Simulation summary

Within r²SCAN+D3(BJ), Ti2SSe3 [#6] is found to have a N(E) within ~0.2 eV of E_F of 0.192 states/eV per atom.

Fe3Ge [#223] was studied in r2SCAN, where its V/N equals 12.4 Å³/atom. Experiment gives Fe3Ge (P63/mmc) a volume of 12.21 Å³/atom (diffraction).

Mg3Pt6CoNi2 [C2/m] was studied in PBEsol, where its magnetization M equals 0.31 Bohr magnetons per atom.

Ca2La2Al3GaSi4 [Cm] was studied in PET-OMAD-S (machine-learned potential), where its bulk modulus B_0 equals 61 GPa.

Cu2SiS2Se [#44] was studied in PBEsol, where its Debye temperature from elastic wave velocities equals 353.0 K.

Mo3RhAl4 [#65] was studied in SCAN (remark: doubtful: it includes the strain energy of another functional's geometry), where its enthalpy of formation equals -0.40 eV/atom.

Within HSE06, KRbNaInF6 [F-43m] is found to have a computed electronic band gap of 7.67 eV.

Within Stillinger-Weber (force field), CdZnSeTe [#156] (-1.5% equibiaxial strain in (0001)) is found to have an energy relative to the unstrained structure of 3.959 meV atom⁻¹ and an average in-plane stress (tensile positive) of -1.573 GPa.